We ran PET-OMat-S (machine-learned potential) on V3Mn4Si in R-3m (+2% uniaxial strain along [1-100]) and found that its cell volume per atom is 11.7 A^3/atom.

We ran DFT-PBEsol on Zr4Fe7Ge6 in No. 229 ((001)-plane biaxial strain: +4.5%) (remark: doubtful) and found that its cell volume per atom is 14.9 A^3/atom.

We ran WC on RuCoAl2 in No. 123 and found that its cell volume per atom is 12.4 A^3/atom.

When ordered HgSe0.8Te0.2 in No. 156 is calculated with DFT-r2SCAN, the cell volume per atom is 30.9 A^3/atom.

When Ti3Pt3Si2Ge in P-6 is calculated with DFT-r2SCAN, the cell volume per atom is 15.1 A^3/atom.

We ran DFT-r2SCAN on CdTe (cadmium(II) telluride) and found that its cell volume per atom is 35.3 A^3/atom. Experiment gives CdTe (F-43m) a volume of 34.01 Å³/atom (diffraction).

We ran PET-OMat-S (machine-learned potential) on Na2Li2TiS2O2 in C2/m and found that its cell volume per atom is 14.1 A^3/atom.

We ran DFT-PBEsol on ZnPb2S2Se in C2 and found that its cell volume per atom is 24.3 A^3/atom.